Computed values

compound  space group  case  theory  remark  result  experiment
rhombohedral ordered Sc0.5Ga0.5N  R-3m, No. 166  biaxially strained by -0.5% in the (0001) plane  PBEsol on HSE06 bands + spin-orbit coupling  -  electron mobility at 300 K (mean over directions) 285.0 cm²/(V s); electron mobility at 300 K (in the strained plane, on average) 276.1 cm²/(V s); electron mobility at 300 K (normal to the strained plane) 302.8 cm²/(V s); hole mobility at 300 K (mean over directions) 122.6 cm²/(V s); hole mobility at 300 K (in the strained plane, on average) 60.57 cm²/(V s); hole mobility at 300 K (normal to the strained plane) 246.5 cm²/(V s)  -
rhombohedral LiScS2  R-3m, No. 166  ε_[1-100] = +2.25%, uniaxial  PBEsol on HSE06 bands + spin-orbit coupling  -  electron mobility at 300 K (mean over directions) 65.48 cm²/(V s); electron mobility at 300 K (along the stress) 58.86 cm²/(V s); electron mobility at 300 K (across the stress, on average) 68.80 cm²/(V s); hole mobility at 300 K (mean over directions) 27.93 cm²/(V s); hole mobility at 300 K (along the stress) 15.74 cm²/(V s); hole mobility at 300 K (across the stress, on average) 34.03 cm²/(V s)  -
tetragonal InAl2BN4  P-42m, No. 111  ε_[001] = -2%, uniaxial  PBEsol on HSE06 bands + spin-orbit coupling  -  electron mobility at 300 K (mean over directions) 689.1 cm²/(V s); electron mobility at 300 K (along the stress) 472.3 cm²/(V s); electron mobility at 300 K (across the stress, on average) 797.5 cm²/(V s); hole mobility at 300 K (mean over directions) 208.5 cm²/(V s); hole mobility at 300 K (along the stress) 360.7 cm²/(V s); hole mobility at 300 K (across the stress, on average) 132.4 cm²/(V s)  -
Mg2Si  Fm-3m  -1.6% biaxial strain in the (001) plane  PBEsol on HSE06 bands + spin-orbit coupling  -  electron mobility at 300 K (mean over directions) 615.8 cm²/(V s); electron mobility at 300 K (in the strained plane, on average) 555.7 cm²/(V s); electron mobility at 300 K (normal to the strained plane) 735.9 cm²/(V s); hole mobility at 300 K (mean over directions) 212.9 cm²/(V s); hole mobility at 300 K (in the strained plane, on average) 223.9 cm²/(V s); hole mobility at 300 K (normal to the strained plane) 190.8 cm²/(V s)  unstrained Mg2Si (Fm-3m): electron mobility 400 cm²/(V s) (298 K), hole mobility 65 cm²/(V s) (300 K, Hall mobility)
antifluorite K2Te  -  biaxially strained by -1% in the (001) plane  PBEsol on HSE06 bands + spin-orbit coupling  -  electron mobility at 300 K (mean over directions) 68.56 cm²/(V s); electron mobility at 300 K (in the strained plane, on average) 68.39 cm²/(V s); electron mobility at 300 K (normal to the strained plane) 68.89 cm²/(V s)  -
rhombohedral RbYS2  R-3m, No. 166  -  PBEsol on HSE06 bands + spin-orbit coupling  -  electron mobility at 300 K (mean over directions) 34.94 cm²/(V s); electron mobility at 300 K (in the basal plane) 38.12 cm²/(V s); electron mobility at 300 K (along c) 28.57 cm²/(V s); electron mobility at 300 K (in the strained plane, on average) 38.12 cm²/(V s); electron mobility at 300 K (normal to the strained plane) 28.57 cm²/(V s)  -
rhombohedral AlBNP  R3m, No. 160  applied [1-100]–[0001] shear of +1.5%  PBEsol on HSE06 bands + spin-orbit coupling  -  electron mobility at 300 K (mean over directions) 558.7 cm²/(V s)  -
rhombohedral ordered In0.5Ga0.5N  R3m, No. 160  ε_[0001] = -0.5%, uniaxial  PBEsol on HSE06 bands + spin-orbit coupling  -  electron mobility at 300 K (mean over directions) 2541 cm²/(V s); electron mobility at 300 K (along the stress) 2719 cm²/(V s); electron mobility at 300 K (across the stress, on average) 2452 cm²/(V s); hole mobility at 300 K (mean over directions) 84.67 cm²/(V s); hole mobility at 300 K (along the stress) 34.22 cm²/(V s); hole mobility at 300 K (across the stress, on average) 109.9 cm²/(V s)  -
rhombohedral ordered Sc0.5In0.5N  R3m, No. 160  -  PBEsol on HSE06 bands + spin-orbit coupling  -  electron mobility at 300 K (mean over directions) 761.1 cm²/(V s); electron mobility at 300 K (in the basal plane) 827.7 cm²/(V s); electron mobility at 300 K (along c) 627.9 cm²/(V s); electron mobility at 300 K (in the strained plane, on average) 827.7 cm²/(V s); electron mobility at 300 K (normal to the strained plane) 627.9 cm²/(V s); hole mobility at 300 K (mean over directions) 25.25 cm²/(V s)  -
rhombohedral Al4C3  -  ε_[0001] = +1.6%, uniaxial  PBEsol on HSE06 bands + spin-orbit coupling  -  electron mobility at 300 K (mean over directions) 304.3 cm²/(V s); electron mobility at 300 K (along the stress) 209.2 cm²/(V s); electron mobility at 300 K (across the stress, on average) 351.8 cm²/(V s); hole mobility at 300 K (mean over directions) 23.66 cm²/(V s); hole mobility at 300 K (along the stress) 10.49 cm²/(V s); hole mobility at 300 K (across the stress, on average) 30.24 cm²/(V s)  -
zinc-blende ZnSe  F-43m  -  PBEsol on HSE06 bands + spin-orbit coupling  -  electron mobility at 300 K (mean over directions) 797.0 cm²/(V s); electron mobility at 300 K (along the stress) 797.0 cm²/(V s); electron mobility at 300 K (across the stress, on average) 797.0 cm²/(V s); hole mobility at 300 K (mean over directions) 77.33 cm²/(V s); hole mobility at 300 K (along the stress) 77.33 cm²/(V s); hole mobility at 300 K (across the stress, on average) 77.33 cm²/(V s)  electron mobility 540 cm²/(V s) (sphalerite, 298 K), hole mobility 28 cm²/(V s) (298 K)
O3-NaRhO2  R-3m  +3% biaxial strain in the (11-20) plane  PBEsol on HSE06 bands + spin-orbit coupling  -  electron mobility at 300 K (mean over directions) 39.14 cm²/(V s); electron mobility at 300 K (in the strained plane, on average) 42.13 cm²/(V s); electron mobility at 300 K (normal to the strained plane) 33.15 cm²/(V s)  -
trigonal AlBN2  P3m1, No. 156  biaxially strained by +1.2% in the (10-10) plane  PBEsol on HSE06 bands + spin-orbit coupling  -  electron mobility at 300 K (mean over directions) 116.3 cm²/(V s); electron mobility at 300 K (in the strained plane, on average) 132.0 cm²/(V s); electron mobility at 300 K (normal to the strained plane) 84.85 cm²/(V s)  -
zinc-blende CdSe  F-43m  at 2 GPa  PBEsol on HSE06 bands + spin-orbit coupling  -  electron mobility at 300 K (mean over directions) 770.5 cm²/(V s); hole mobility at 300 K (mean over directions) 56.58 cm²/(V s)  CdSe (zincblende, F-43m) at ambient pressure: hole mobility 10 cm²/(V s) (intrinsic); CdSe (β, F-43m) at ambient pressure: electron mobility 500 cm²/(V s) (single crystal, 300 K, largest measured, nearly pure)
trigonal Sc2AlN3  P3m1, No. 156  -  PBEsol on HSE06 bands + spin-orbit coupling  -  electron mobility at 300 K (mean over directions) 27.32 cm²/(V s); electron mobility at 300 K (in the basal plane) 21.26 cm²/(V s); electron mobility at 300 K (along c) 39.43 cm²/(V s)  -
trigonal SrAlSiH  P3m1, No. 156  biaxially strained by -0.75% in the (0001) plane  PBEsol on HSE06 bands + spin-orbit coupling  doubtful  electron mobility at 300 K (mean over directions) 144.8 cm²/(V s); electron mobility at 300 K (in the strained plane, on average) 200.1 cm²/(V s); electron mobility at 300 K (normal to the strained plane) 34.10 cm²/(V s)  -
wurtzite ZnO  -  biaxially strained by -0.5% in the (0001) plane  PBEsol on HSE06 bands + spin-orbit coupling  -  electron mobility at 300 K (mean over directions) 301.8 cm²/(V s); electron mobility at 300 K (in the strained plane, on average) 321.3 cm²/(V s); electron mobility at 300 K (normal to the strained plane) 262.6 cm²/(V s)  unstrained ZnO (adamantine, P63mc): electron mobility 200 cm²/(V s) (300 K, Hall mobility)
zinc-blende ZnS  F-43m, No. 216  -  PBEsol on HSE06 bands + spin-orbit coupling  -  electron mobility at 300 K (mean over directions) 460.0 cm²/(V s); hole mobility at 300 K (mean over directions) 47.99 cm²/(V s)  electron mobility 180 cm²/(V s) (sphalerite, 298 K), hole mobility 10 cm²/(V s) (β, zincblende)
zinc-blende AlP  -  applied [110]–[001] shear of +3.6%  PBEsol on HSE06 bands + spin-orbit coupling  -  electron mobility at 300 K (mean over directions) 485.7 cm²/(V s); hole mobility at 300 K (mean over directions) 217.3 cm²/(V s)  unstrained AlP (zincblende, F-43m): electron mobility 80 cm²/(V s) (300 K, high purity)
orthorhombic SiS2  Ibam  -  PBEsol on HSE06 bands + spin-orbit coupling  -  electron mobility at 300 K (mean over directions) 68.72 cm²/(V s); electron mobility at 300 K (along the stress) 82.62 cm²/(V s); electron mobility at 300 K (across the stress, on average) 61.77 cm²/(V s); hole mobility at 300 K (mean over directions) 26.05 cm²/(V s); hole mobility at 300 K (along the stress) 35.07 cm²/(V s); hole mobility at 300 K (across the stress, on average) 21.55 cm²/(V s)  -
2H-SnS2  P-3m1, No. 164  -  PBEsol on HSE06 bands + spin-orbit coupling  -  electron mobility at 300 K (mean over directions) 75.86 cm²/(V s); electron mobility at 300 K (in the basal plane) 80.64 cm²/(V s); electron mobility at 300 K (along c) 66.29 cm²/(V s); electron mobility at 300 K (in the strained plane, on average) 80.64 cm²/(V s); electron mobility at 300 K (normal to the strained plane) 66.29 cm²/(V s); hole mobility at 300 K (mean over directions) 15.83 cm²/(V s)  electron mobility 51.5 cm²/(V s) (295 K, Hall mobility, highest value in a review's table), electron mobility 18 cm²/(V s) (Hall mobility, n-type), electron mobility 46 cm²/(V s) (single crystal, 298 K, n-type, vapor transport, annealed 500 C in <1 atm sulfur)
2H-SiC  P63mc  -1% biaxial strain in the (10-10) plane  PBEsol on HSE06 bands + spin-orbit coupling  -  electron mobility at 300 K (mean over directions) 1585 cm²/(V s); electron mobility at 300 K (in the strained plane, on average) 1704 cm²/(V s); electron mobility at 300 K (normal to the strained plane) 1347 cm²/(V s); hole mobility at 300 K (mean over directions) 246.9 cm²/(V s); hole mobility at 300 K (in the strained plane, on average) 319.8 cm²/(V s); hole mobility at 300 K (normal to the strained plane) 101.0 cm²/(V s)  unstrained SiC (4-layer polytype, P63mc): electron mobility 900 cm²/(V s) (300 K, handbook's upper value for pure samples); unstrained SiC (6-layer polytype, P63mc): hole mobility 90 cm²/(V s) (300 K, handbook's upper value for pure samples)
zinc-blende CdTe  -  -  PBEsol on HSE06 bands + spin-orbit coupling  -  electron mobility at 300 K (mean over directions) 1290 cm²/(V s); electron mobility at 300 K (along the stress) 1290 cm²/(V s); electron mobility at 300 K (across the stress, on average) 1290 cm²/(V s); hole mobility at 300 K (mean over directions) 102.8 cm²/(V s); hole mobility at 300 K (along the stress) 102.8 cm²/(V s); hole mobility at 300 K (across the stress, on average) 102.8 cm²/(V s)  electron mobility 1000 cm²/(V s) (298 K), hole mobility 100 cm²/(V s) (zinc blende, approximate)
cubic Na2S  -  -  PBEsol on HSE06 bands + spin-orbit coupling  -  electron mobility at 300 K (mean over directions) 83.53 cm²/(V s)  -